Computed values

zirconium nitride Zr4N5 [I4/m, tetragonal], (310) surface plane, slab: large / RPBE / adsorption energy of H by RPBE: -0.39 eV
copper cobalt oxide CuCoO2 [C2/m, monoclinic] / r2SCAN+U / bulk modulus: 163 GPa
Ni26Pt6Ge30BSb [Pm, monoclinic] / r²SCAN / formation energy: -0.28 eV/atom
intermetallic Li2PtAl2 (01-13) [P-3m1, trigonal] / r²SCAN / surface energy: 0.38 J/m2
alpha-BiNbO4 / r²SCAN / volume: 14.0 Å³/atom [expt.: volume 13.83 Å³/atom (diffraction)]
cadmium tin selenide CdSnSe2 [Pnma, orthorhombic] / GGA-PBEsol / magnetic moment: 0.00 μB/atom
potassium scandium oxide KSc3O5 [P-6m2, hexagonal] / r²SCAN / volume: 13.1 Å³/atom
ordered Ge0.125Si0.875 [I-42m, tetragonal] / r²SCAN / formation energy: 0.00 eV/atom
K5Bi5Te4S6 [P-1, triclinic] / r2SCAN+rVV10 / formation energy: -0.83 eV/atom
NaCu2Si2 [I4/mmm], (101) surface / r²SCAN / surface energy: 0.84 J/m2
Ti2AgO [P-3m1] / r²SCAN / magnetic moment: 0.00 μB/atom
BaSi2Se5 [I-42d, tetragonal] / HSE06 / computed least direct gap: 3.02 eV / computed band gap with spin-orbit coupling: 2.99 eV
B6P [R-3m, rhombohedral] / HSE06+D3 / magnetic moment: 0.00 μB/atom
potassium mercury gallium sulfide KHg2GaS4 [I222, orthorhombic] / HSE06 / computed band gap: 2.43 eV
ordered In0.2Al0.8N (120) [I-4, tetragonal] / r²SCAN / surface energy: 2.26 J/m2
Sn3Se4S [C2/m, monoclinic] / r2SCAN+rVV10 / magnetic moment: 0.00 μB/atom
intermetallic Y12Co5Al [Immm, orthorhombic] / r²SCAN / density: 5.19 g/cm³ / energy above competing phases: -2 meV/atom / cohesive energy: 4.39 eV/atom / states at Fermi level: 0.66 per eV per atom
intermetallic Li8Al (310) [I4/mmm, tetragonal] / r²SCAN / work function: 2.90 eV
RbLi6(BO3)2F [Pnma, orthorhombic] / r²SCAN / shear modulus: 30 GPa / Young's modulus: 75 GPa
La2Lu3YMoSb2 (011) [Amm2, orthorhombic] / r²SCAN / surface energy: 0.94 J/m2
iron nickel arsenide FeNiAs [Pm, monoclinic] / r²SCAN / bulk modulus: 140 GPa
SrLa6Al2ThN6 [Amm2, orthorhombic] / r²SCAN / shear modulus: 49 GPa / Young's modulus: 121 GPa
TlBa2TaNb2O10 [Pmma, orthorhombic] / r²SCAN / computed band gap: 2.42 eV
B2 ZrIr / r²SCAN / volume: 17.9 Å³/atom [expt.: volume 18.26 Å³/atom (diffraction)]